Computed values

tetragonal Ga₂SbS₄ (I4/m, No. 87); MACE-MPA-0 (machine-learned potential) (remark: without LO-TO splitting); top zone-centre optical mode: 372 cm⁻¹
trigonal Ba₃SrTaNbO₉ (P3m1, No. 156); PBEsol (remark: without LO-TO splitting); top zone-centre optical mode: 825 cm⁻¹
orthorhombic In₄PNSb₂ (Amm2, No. 38); PET-OMat-S (machine-learned potential) (remark: without LO-TO splitting); top zone-centre optical mode: 407 cm⁻¹
orthorhombic AgTaWMo (Pmmm, No. 47); PET-MAD-S 1.6 (machine-learned potential) (remark: without LO-TO splitting); top zone-centre optical mode: 244 cm⁻¹
trigonal Cd₃Hg₃S₂Se₄ (P3m1, No. 156); PET-OMat-S (machine-learned potential) (remark: without LO-TO splitting); top zone-centre optical mode: 259 cm⁻¹
rhombohedral BaPdH₂ (R3̄m, No. 166); BEEF-vdW (remark: without LO-TO splitting); top zone-centre optical mode: 1713 cm⁻¹
rhombohedral TlBiTe₂ (R3m, No. 160); HSE06 (remark: without LO-TO splitting); top zone-centre optical mode: 121 cm⁻¹
monoclinic BaSrMgB₂O₆ (Cm, No. 8); PBEsol (remark: without LO-TO splitting); top zone-centre optical mode: 1237 cm⁻¹
monoclinic PbCu₂SiSe₂Te₂ (C2, No. 5); r²SCAN (remark: without LO-TO splitting); top zone-centre optical mode: 383 cm⁻¹
tetragonal Ga₄BAs₅ (I4̄m2, No. 119), under uniaxial strain of +2% in the [100] direction; PBEsol (remark: without LO-TO splitting); top zone-centre optical mode: 559 cm⁻¹
InGa2B2Sb5 (R3m); PBEsol (remark: without LO-TO splitting); top zone-centre optical mode: 533 cm⁻¹
tetragonal Ti₃In (I4/mmm, No. 139), under uniaxial strain of +2% in the [001] direction; PBEsol (remark: without LO-TO splitting); top zone-centre optical mode: 267 cm⁻¹
tetragonal CrRh (P4/mmm, No. 123); HSE06 (remark: without LO-TO splitting); top zone-centre optical mode: 212 cm⁻¹
monoclinic NaGaAs (C2/m, No. 12), 6 GPa; PBEsol (remark: without LO-TO splitting); top zone-centre optical mode: 284 cm⁻¹
rhombohedral ScGaZnO₄ (R3m, No. 160); PBEsol (remark: without LO-TO splitting); top zone-centre optical mode: 647 cm⁻¹
Ga2MoWO8F2 (P-4m2), -1.6% uniaxial strain along [100]; HSE06 (remark: without LO-TO splitting); top zone-centre optical mode: 1063 cm⁻¹
trigonal In₂Au₂Sn (P3̄m1, No. 164); MACE-MPA-0 (machine-learned potential) (remark: without LO-TO splitting); top zone-centre optical mode: 121 cm⁻¹
tetragonal Ni₄BC (P4/mmm, No. 123); PBEsol (remark: without LO-TO splitting); top zone-centre optical mode: 603 cm⁻¹
beta-AuSe (C2/m), +1% uniaxial strain along [001]; HSE06+D3(BJ) (remark: without LO-TO splitting); top zone-centre optical mode: 237 cm⁻¹
tetragonal Ti₄IrAg (P4/mmm, No. 123), 4 GPa; PBEsol (remark: without LO-TO splitting); top zone-centre optical mode: 352 cm⁻¹
cubic VFe₃ (Pm3̄m, No. 221), under uniaxial strain of +1% in the [111] direction; CHGNet 0.3.0 (machine-learned potential) (remark: without LO-TO splitting); top zone-centre optical mode: 246 cm⁻¹
trigonal SrRu₂O₆ (P3̄1m, No. 162); vdW-DF3-opt2 (remark: without LO-TO splitting); top zone-centre optical mode: 648 cm⁻¹; vs experimental value: highest zone-centre phonon 632.5 cm⁻¹ (layered hexagonal, Ru honeycomb, powder, 300 K, polarized Raman)
monoclinic Cu₂CdPbS₂Se₂ (C2, No. 5), [010], [100] shear strain component = +1.2%; PBEsol (remark: without LO-TO splitting); top zone-centre optical mode: 287 cm⁻¹
InAl2PAs2 (I-4m2); r²SCAN (remark: without LO-TO splitting); top zone-centre optical mode: 406 cm⁻¹